(100)-oriented GaAlAsSb surface in #25, thickness t = 6.3 Å / HISS / computed smallest direct gap: 1.236 eV
TiPtSe4 in #12, nanosheet, number of layers: 1 / HSE06+D3 / computed smallest direct gap: 1.545 eV
Pb3CdSSe3 in #8 / HISS / computed smallest direct gap: 1.585 eV / hole mass (harmonic mean over directions): 0.248 m_e
Li2H6PtO6 in P-3, sheet, 1 layer / HSE06+D3 / computed smallest direct gap: 5.022 eV
(101)-oriented RbIF surface in #139, thickness t = 8.1 Å / hybrid DFT (HSE06) / computed smallest direct gap: 2.577 eV
(010)-oriented CdHg2S3 surface in #9, thickness t = 6.2 Å / DFT (r2SCAN) / computed smallest direct gap: 1.400 eV
BaLaNO in Pca21, (100) surface, 11.1 Å film / DFT (PBEsol) / computed smallest direct gap: 0.774 eV
(010)-oriented Cs2CaClI3 surface in #71, thickness t = 15.1 Å / hybrid DFT (HSE06) / computed smallest direct gap: 4.655 eV
Mg2Cd3Se2Te3 in #44 / hybrid DFT (HSE06) / computed smallest direct gap: 1.893 eV
(100)-oriented PbSnSe2 surface in #129, thickness t = 4.4 Å / hybrid DFT (HSE06) / computed smallest direct gap: 1.996 eV
(100)-oriented famatinite-type InGa3N4 surface, thickness t = 4.6 Å / HISS / computed smallest direct gap: 1.667 eV [experiment: In0.25Ga0.75N (alloy, wurtzite, P63mc): band gap = 2.71 eV (film, spectroscopic ellipsometry)]
CsSnS3 in P-1, (110) surface, 14.4 Å film / TASK / computed smallest direct gap: 2.681 eV [experiment: bulk CsSnS3 (triclinic, P-1): band gap = 2.44 eV]
CdS in R3m, (11-20) surface, 6.2 Å film / hybrid DFT (HSE06) / computed smallest direct gap: 2.839 eV [experiment: bulk CdS (greenockite, P63mc): band gap = 2.4 eV]
(11-20)-oriented CuInO3 surface in #160, thickness t = 6.8 Å / r2SCAN+D4 / computed smallest direct gap: 0.419 eV
(010)-oriented Cs2AgCl7 surface in #139, thickness t = 7.6 Å / hybrid DFT (HSE06) / computed smallest direct gap: 1.998 eV
PdSeI2 in #2 / hybrid DFT (HSE06) / computed smallest direct gap: 0.987 eV
(10-11)-oriented MgZn2N2 surface in #164, thickness t = 12.8 Å / PBEsol+D3 / computed smallest direct gap: 0.358 eV
CuAlSe2 in #84 / GW (G0W0 from PBEsol) / computed smallest direct gap: 4.033 eV [experiment: CuAlSe2 (chalcopyrite, I-42d): band gap = 2.67 eV (298 K)]
AlOCl in #29, nanosheet, 2-layer slab / HSE06+D3 / computed smallest direct gap: 5.775 eV / hole mass (harmonic mean over directions): 1.401 m_e
ZrMoSe4 in #8, nanosheet, number of layers: 1 / HSE06+D3(BJ) / computed smallest direct gap: 0.838 eV
Cs2GeCl4Br2 in I4/mmm, (100) surface, 11.1 Å film / SCAN+rVV10 / computed smallest direct gap: 2.187 eV
SrLaAsS in R3m, (11-20) surface, 6.5 Å film / GW (G0W0 from PBEsol) / computed smallest direct gap: 1.417 eV
Cs2RuO2Cl4 in #139 / HISS+SOC / computed smallest direct gap: 4.027 eV
MgZnTe2, thin film exposing the (110) face, approximately 11 Å thick, with Se on the outermost Te sites / hybrid DFT (HSE06) / computed smallest direct gap: 2.611 eV